La$_2$Pd$_5$Cu$_5$ (space group Pmmm, #47) was studied in r2SCAN, where its plasma frequency equals 4.22 eV, its rms band velocity at the Fermi level equals 6.28 ×10⁵ m/s, its resistivity–mean free path product (ρλ) equals 18.0 ×10⁻¹⁶ Ω m², its minimum plasma frequency equals 3.74 eV, its ω$_p$,max equals 4.54 eV and its product of resistivity and electron mean free path along the most favourable axis equals 16.5 ×10⁻¹⁶ Ω m².
NiCo$_3$F$_8$ (space group P1, #1) was studied in r²SCAN+U, where its stiffness matrix element C$_{45}$ equals -0.9 GPa, its stiffness matrix element C$_{46}$ equals -0.3 GPa and its stiffness matrix element C$_{56}$ equals 4.0 GPa.
La$_3$Ga (space group Pm$\bar{3}$m, #221) was studied in r2SCAN, where its mean La Bader volume equals 28.5 Å3 and its mean Ga Bader volume equals 34.5 Å3.
Y$_5$GeSe$_4$ (space group Immm, #71) was studied in r2SCAN, where its ε′(633 nm) equals 2.6 and its absorptive part ε$_2$ of the complex permittivity for 633 nm light equals 4.4.
CaCoSn$_3$ (space group I4mm, #107) was studied in r2SCAN, where its size of the Co NMR quadrupolar coupling C$_Q$ equals 11.0 MHz and its highest zero-field quadrupole resonance frequency of the Co nuclei equals 2.37 MHz.
Within r²SCAN + SOC, Ac2O2(CN2) (space group P-3m1) is found to have a VB spin splitting of 0.00 meV, a spin-splitting parameter α of the valence band of 0.00 eV Å, a spin splitting Δ$_{CB}$ of 0.00 meV and a conduction-band spin-splitting constant α of 0.00 eV Å.
B-V2O5 (space group C2/c) was studied in r2SCAN, where its V$_{zz}$ at the V nucleus equals 4.62 ×10²¹ V/m², its η$_Q$(V) equals 0.43, its size of the V NMR quadrupolar coupling C$_Q$ equals 5.80 MHz and its highest zero-field quadrupole resonance frequency of the V nuclei equals 1.22 MHz. Experimentally, V2O5 (Pmmn) has a field gradient asymmetry of 0.04 (for V, by nuclear magnetic resonance, on a single crystal) and a quadrupole coupling of 0.805 MHz (for V, for ⁵¹V, by nuclear magnetic resonance, on a single crystal).
Within r²SCAN+rVV10, NbTeSe (space group R3m, #160) is found to have a σ$_{abs}$/V for a small spherical nanoparticle in water at λ = 400–700 nm of 6.8 μm²/μm³ and a σ$_{abs}$/V for a small spherical nanoparticle in water at λ = 700–1350 nm of 3.7 μm²/μm³.
CaCuGe$_3$ (space group P2/m, #10) was studied in r2SCAN, where its V$_{zz}$ at the Ca nucleus equals -0.43 ×10²¹ V/m², its η$_Q$(Ca) equals 0.68, its size of the Ca NMR quadrupolar coupling C$_Q$ equals 0.424 MHz, its highest zero-field quadrupole resonance frequency of the Ca nuclei equals 0.086 MHz, its V$_{zz}$ at the Cu nucleus equals -2.28 ×10²¹ V/m² and its η$_Q$(Cu) equals 0.10.
Within r2SCAN, Rb$_2$ReO$_2$F$_4$ (space group Cmc2$_1$, #36) is found to have a number of electrons in occupied 2p states per F atom of 5.6 and a normalized first moment of the occupied F 2p projected density of states about the VBM of -5.21 eV.
Li$_2$HfO$_3$ (space group C2/c, #15) was studied in r2SCAN, where its electron effective mass equals 0.73 m_e.
V$_6$InSb (space group Pm$\bar{3}$, #200) was studied in r2SCAN, where its orbital-resolved DOS at E$_F$ for V 3d (eV⁻¹ per V atom) equals 0.19, its orbital-resolved DOS at E$_F$ for In 5s (eV⁻¹ per In atom) equals 0.003, its orbital-resolved DOS at E$_F$ for In 5p (eV⁻¹ per In atom) equals 0.049, its orbital-resolved DOS at E$_F$ for Sb 5s (eV⁻¹ per Sb atom) equals 0.003 and its orbital-resolved DOS at E$_F$ for Sb 5p (eV⁻¹ per Sb atom) equals 0.026.